Computed values

According to DFT-LDA, the neutral O interstitial (O_i) in Ge2Si13Sn (No. 111) (32 atoms/cell) has a calculated widest DOS gap near the Fermi level EF of 0.340 eV and a calculated occupied-unoccupied gap of 0.340 eV. According to HISS, CaRuO4 (I41) (remark: doubtful) has a calculated widest DOS gap near the Fermi level EF of 2.947 eV. According to DD-RSH-CAM, Ga3NP2 (Imm2) has a calculated widest DOS gap near the Fermi level EF of 1.131 eV and a calculated occupied-unoccupied gap of 1.131 eV. At the HSE level, Ba2O3Zn (No. 15) shows a calculated widest DOS gap near the Fermi level EF of 4.417 eV and a calculated occupied-unoccupied gap of 4.417 eV. At the HISS level, a neutral vacant O site (VO) (site 1 of 3) in Mg5O8Zn3 (No. 22) (32 atoms/cell) shows a calculated widest DOS gap near the Fermi level EF of 3.941 eV and a calculated occupied-unoccupied gap of 3.941 eV. At the OFR2 level, K substituting for Ba in BaAgAsTe3 (P21/m) (1 in 4) shows a calculated widest DOS gap near the Fermi level EF of 0.258 eV and a calculated occupied-unoccupied gap of 0.000 eV. In the lab, Al5O12Y3 (Ia-3d) shows a band gap of 8.0 eV. According to HSE06+SOC, YAG (Al5O12Y3) (No. 230) has a calculated widest DOS gap near the Fermi level EF of 6.306 eV and a calculated occupied-unoccupied gap of 6.306 eV. According to DD-r2SCANH, a substitutional I impurity at the Cl site (ICl) in Cl6K4Mn (No. 229) (substituted fraction x = 1/18) has a calculated widest DOS gap near the Fermi level EF of 6.287 eV, a calculated occupied-unoccupied gap of 6.287 eV, a cell spin magnetic moment of 15 μ_B and a largest atomic spin magnetic moment of 4.685 μ_B. According to rVV10, Br3NbTe (No. 13) has a calculated widest DOS gap near the Fermi level EF of 0.525 eV and a calculated occupied-unoccupied gap of 0.525 eV. At the N12 level, a substitutional Li impurity at the Si site (LiSi) in thortveitite (O7Sc2Si2) (No. 12) (substituted fraction x = 1/6) shows a calculated widest DOS gap near the Fermi level EF of 3.298 eV and a calculated occupied-unoccupied gap of 0.395 eV. According to r²SCAN, Ge5Si (No. 2) has a calculated widest DOS gap near the Fermi level EF of 0.568 eV and a calculated occupied-unoccupied gap of 0.568 eV. At the PBE0 level, a substitutional Mg impurity at the Cd site (MgCd) (site 4 of 5) in Cd5S2Se3 (No. 8) (substituted fraction x = 1/15) shows a calculated widest DOS gap near the Fermi level EF of 2.318 eV and a calculated occupied-unoccupied gap of 2.318 eV. According to GGA-PBEsol, a neutral Al vacancy (site 1 of 2) in Ga2Al2BAs5 (Cm) (30-atom cell) has a calculated widest DOS gap near the Fermi level EF of 0.446 eV and a calculated occupied-unoccupied gap of 0.000 eV. According to PBE0, a substitutional Zn impurity at the Mg site (ZnMg) (4-fold site) in Mg3Nb6O11 (No. 164) (substituted fraction x = 1/6) has a calculated widest DOS gap near the Fermi level EF of 1.959 eV and a calculated occupied-unoccupied gap of 1.959 eV. In the lab, undoped AgCsPSe3 (P21/c) shows a band gap of 2.55 eV (powder, 295 K, diffuse reflectance). At the LAK level, the neutral Li interstitial (Li_i) in AgCsPSe3 (No. 14) (24 atoms/cell) shows a calculated widest DOS gap near the Fermi level EF of 1.417 eV and a calculated occupied-unoccupied gap of 0.000 eV. According to HSE06+D3(BJ), F2ILa (No. 166) has a calculated widest DOS gap near the Fermi level EF of 4.750 eV and a calculated occupied-unoccupied gap of 4.750 eV. At the HSE level, a neutral vacant S site (VS) (site 6 of 6) in CdS6Te2Zn7 (No. 156) (48 atoms/cell) shows a calculated widest DOS gap near the Fermi level EF of 0.869 eV and a calculated occupied-unoccupied gap of 0.869 eV. At the r²SCAN level, a substitutional Ge impurity at the As site (GeAs) in AgAl3As2Se2 (No. 115) (substituted fraction x = 1/8) shows a calculated widest DOS gap near the Fermi level EF of 1.381 eV and a calculated occupied-unoccupied gap of 0.000 eV. According to HSE, AsAuSi (No. 1) has a calculated widest DOS gap near the Fermi level EF of 0.825 eV and a calculated occupied-unoccupied gap of 0.825 eV. At the HISS level, palmierite-type Ba3Nb2O8 shows a calculated widest DOS gap near the Fermi level EF of 6.911 eV and a calculated occupied-unoccupied gap of 6.911 eV. When TeZn (P63mc) is measured, the band gap is 2.3 eV (nanostructure, micro-photoluminescence of single nanowires at room temperature). At the GGA-PBEsol level, a substitutional Be impurity at the Zn site (BeZn) in hexagonal TeZn (No. 186) (substituted fraction x = 1/18) shows a calculated widest DOS gap near the Fermi level EF of 1.381 eV and a calculated occupied-unoccupied gap of 1.381 eV. At the SCAN0 level, Cd5Hg2Se7 (No. 1) shows a calculated widest DOS gap near the Fermi level EF of 1.651 eV and a calculated occupied-unoccupied gap of 1.651 eV. According to SCAN, the neutral H interstitial (H_i) in CdPb2Se2Te (No. 164) (24 atoms/cell) has a calculated widest DOS gap near the Fermi level EF of 0.295 eV and a calculated occupied-unoccupied gap of 0.000 eV. At the r²SCAN level, a substitutional Sn impurity at the Sb site (SnSb) (next to 2 S) in S3Sb4Te3 (No. 1) (substituted fraction x = 1/12) shows a calculated widest DOS gap near the Fermi level EF of 1.175 eV and a calculated occupied-unoccupied gap of 0.000 eV.